Simulation summary

Q: What does r²SCAN give for the (100) surface of Pd2AuAg2In2 (space group C2/m) (4.6 Å film)?
A: The surface formation energy is 1.0 J m⁻².

Task: estimate the HISS result for a neutral P vacancy (V_P) in NiSiP₂ (space group P-4m2) (32-atom cell).
Answer: electronic density of states near the Fermi level (within about 0.4 eV) 0.267 states/eV per atom

Task: estimate the r²SCAN+D3(BJ)-ATM result for a neutral O vacancy (V_O) (site 4 of 8) in Cd₃Ga₂HfO₈ (space group Cm) (28-atom cell, from the pure elements).
Answer: ΔE_f 2.6 eV

Q: What does GGA-PBEsol give for a neutral Y vacancy in Y2Ir4GaGe3 (space group P-4m2) (30-atom cell)?
A: The electronic density of states near the Fermi level (within about 0.4 eV) is 0.451 states/eV per atom.

Task: estimate the SCAN+rVV10 result for the (100) surface of Fr2AgAuCl6 (space group I4/mmm) (14.5 Å film).
Answer: conduction band minimum below the vacuum level 5.0 eV

Q: What does HSE give for BaPtAuBiSb (space group P21/m)?
A: The theoretical energy gap is 0.0 eV.

Q: What does WC give for the (010) Fe₂CoNi₃ surface (space group Cmmm) (20.9 Å film)?
A: The electronic density of states near the Fermi level (within about 0.2 eV) is 0.793 states/eV per atom, the spin polarization near E_F is -60.83 % and the largest on-site spin moment is 3.081 μ_B.

Q: What does HSEsol give for a substitutional Sr impurity at the Nb site (Sr_Nb) in Cr3Si-type Nb₃Pt (1 in 24)?
A: The electronic density of states near the Fermi level (within about 0.4 eV) is 0.686 states/eV per atom.

Task: estimate the r²SCAN result for the (001) surface of Ti2NbSn (space group Cmcm) (9.4 Å film).
Answer: electron work function 4.3 eV

Task: estimate the SOGGA result for CsK₂CdF₅ (space group Immm).
Answer: formation energy -2.5 eV/atom

Experimentally, Cr2B (Fddd) has a band gap of 0 eV (a metal, no gap).
Task: estimate the DFT-LDA result for orthorhombic Cr₂B.
Answer: theoretical energy gap 0.0 eV

Q: What does MACE-MPA-0 (machine-learned potential) give for AgAuLiPO₄ (space group I-4) (remark: doubtful: the cell and its end members may not have kept one structure)?
A: The mixing energy relative to Ag₂LiPO₄ and Au₂LiPO₄ in the I-4 structure is -1.176 meV/atom.

Task: estimate the HISS result for Hf3SnSe8 (space group P2/m).
Answer: theoretical minimum vertical band gap 1.154 eV

Task: estimate the BLYP+D3(BJ) result for the (100) surface of Mg3Hg2Se5 (space group I-4m2) (4.3 Å film).
Answer: theoretical energy gap 1.9 eV

Task: estimate the r²SCAN result for a neutral Ir-on-Mn antisite in Nb2Mn3Ir (space group P63/mmc) (36-atom cell, from the pure elements) (remark: doubtful: the cells may be in different spin or electronic states, so their differences needn't come from the stated change).
Answer: ΔE_f -0.8 eV

Task: estimate the DFT-LDA result for a substitutional I impurity at the Se site (I_Se) (site 1 of 2) in ordered MoSe₀.₅Te₁.₅ (space group P1) (1 in 4).
Answer: theoretical widest gap in the density of states around E_F 0.376 eV and theoretical energy separation between the highest filled and lowest empty states 0.000 eV